Computed values

When SrMgSn2Se4 (Cmmm) is calculated with LAK, the volume is 27.7 Å³/atom.
We ran r2SCAN+rVV10 on C2Mo2N4Nb3W (Cm) and found that its volume is 10.5 Å³/atom.
We ran DFT-r2SCAN on AlGaSe2 (I4/mcm) (under biaxial strain of +1.5% in the (001) plane) and found that its volume is 24.4 Å³/atom.
We ran DFT-PBEsol on RbCoO6I (P312) and found that its volume is 15.3 Å³/atom.
When Al6CuPt3Rh2 (Cmmm) is calculated with DFT-PBEsol, the volume is 13.7 Å³/atom.
When CuW5 (C2/m) is calculated with DFT-PBEsol, the volume is 15.3 Å³/atom.
When NiTa7 (I4/mmm) (at p = 3 GPa) is calculated with DFT-PBEsol, the volume is 16.6 Å³/atom.
We ran DFT-PBEsol on Cd3SnTe4 (Pm-3m) and found that its volume is 27.6 Å³/atom.
When MgNi4Ti (F-43m) is calculated with DFT-r2SCAN, the volume is 12.4 Å³/atom.
When C2H14F4O5SeZr (P-1) is calculated with HSE06+D3(BJ), the volume is 9.6 Å³/atom.
We ran DFT-PBEsol on Mg3Pd4In2 (P-3m1) and found that its volume is 16.7 Å³/atom.
We ran DFT-HSE06 on CdMn3Se2Te2 (R3m) (at p = 0.5 GPa) (remark: not the ground state) and found that its volume is 29.9 Å³/atom.
When Li3NaO4Pt (Cm) (Cm configuration, 58% heteroatomic pairs) is calculated with MACE-MPA-0 (machine-learned potential), the volume is 12.0 Å³/atom.
When BaIn (Pm-3m) is calculated with DFT-HSE06, the volume is 39.0 Å³/atom.
Experiment gives O3Sc2 (Ia-3) at ambient pressure a volume of 11.96 Å³/atom (diffraction). We ran DFT-r2SCAN on B-type O3Sc2 (at p = 6 GPa) and found that its volume is 10.7 Å³/atom.
We ran SCAN+rVV10 on antifluorite CMg2 (uniaxially strained by -2% along [111]) and found that its volume is 13.0 Å³/atom.
When B2CLa (R-3m) is calculated with DFT (LDA), the volume is 12.3 Å³/atom.
We ran PET-OMat-S (machine-learned potential) on CdSn3S3Te (R3m) and found that its volume is 33.2 Å³/atom.
When NiV2Ge2 (C2/m) is calculated with DFT-PBEsol, the volume is 13.5 Å³/atom.
We ran optB88-vdW on MnNb5 (Cmmm) and found that its volume is 16.9 Å³/atom.
When AlGaIr4Mn2 (P4/mmm) is calculated with DFT-r2SCAN, the volume is 13.7 Å³/atom.
Measurements on CdO (Fm-3m) at ambient pressure find a volume of 12.94 Å³/atom (diffraction). We ran vdW-DF-cx on CsCl-type CdO (at p = 3 GPa) and found that its volume is 11.8 Å³/atom.
When BeS7Zn6 (R3m) is calculated with DFT-r2SCAN, the volume is 18.8 Å³/atom.
When Co3Ni4Pd (C2/m) (under biaxial strain of -2% in the (100) plane) is calculated with DFT-PBEsol, the volume is 10.8 Å³/atom.